Calculated properties

| Crystal | Symmetry | System | Method | Remark | ω_max(Γ) [1/cm] | measured |
|---|---|---|---|---|---|---|
| Sr2CaAu3Si6 | C2/m | - | HSE | without LO-TO splitting | 326 | - |
| VIr3 | Pm-3m | - | GGA-PBEsol | without LO-TO splitting | 186 | - |
| In₅Ga₂N₇ | R3m | - | PET-OMAD-S (machine-learned potential) | without LO-TO splitting | 652 | - |
| Ca₂AuAs | Fm3̄m | - | vdW-DF | without LO-TO splitting | 179 | - |
| Sn3SiO8 | Immm | - | PET-OMat-S (machine-learned potential) | without LO-TO splitting | 768 | - |
| CoZnSb | F4̄3m | - | HSE | without LO-TO splitting | 229 | - |
| In₃GaP₂Sb₂ | Cm | at 3 GPa | MACE-MPA-0 (machine-learned potential) | without LO-TO splitting | 330 | - |
| Ti3NbN4 | Pm-3m | - | GAM | without LO-TO splitting | 485 | - |
| Sr₃CaBr₈ | I4/mmm | - | HSE12s | without LO-TO splitting | 153 | - |
| MgTa₂Ti | P4/mmm | - | MACE-MPA-0 (machine-learned potential) | without LO-TO splitting | 218 | - |
| Pb₂Sn₂HgS₅ | Cm | - | GGA-PBEsol | without LO-TO splitting | 310 | - |
| Y₁₀CuAu | I4/mmm | on the lattice of La10CuAu | PET-OMat-S (machine-learned potential) | without LO-TO splitting | 127 | - |
| MgZnI₂ | P6₃/mmc | on the lattice of MgHgI2 | r²SCAN | without LO-TO splitting | 291 | - |
| PtNi₂Cu₃ | P6̄m2 | - | r²SCAN | without LO-TO splitting | 280 | - |
| ceria (cerium dioxide) | - | -0.75% uniaxial strain along [001] | r²SCAN | without LO-TO splitting | 447 | unstrained CeO2 (cubic fluorite, Fm-3m): highest zone-centre phonon = 464 cm⁻¹ (ceramic, 300 K, Raman scattering) |
| CuIn₂ | Fm3̄m | - | BEEF-vdW | without LO-TO splitting | 134 | - |